Calculated properties

With r2SCAN+rVV10, we obtain for VMn$_{2}$NiO$_{6}$ [#2] a net magnetic moment μ of 0.0 μ_B/atom. Calculations on Rh$_{6}$CaAs$_{4}$ [#187] with DFT-PBEsol yield an Allen–Dynes logarithmic average frequency of 16.4 meV, a λ$_{L}$ (clean limit) of 78 nm, an intrinsic coherence length ξ$_{0}$ of 496 nm and a product λ⟨ω²⟩ of EPC constant and mean square phonon frequency of 157 meV². With DFT-PBE, we obtain for VLiTe$_{2}$ [#164] a net magnetic moment μ of 0.5 μ_B/atom. With DFT-PBE, we obtain for Ba2InSbSe5 [Cmc21] a cell volume per atom of 31 Å³ per atom. When Ba2InSbSe5 (Cmc21) is measured, the volume is 29.56 Å³/atom (153 K, diffraction).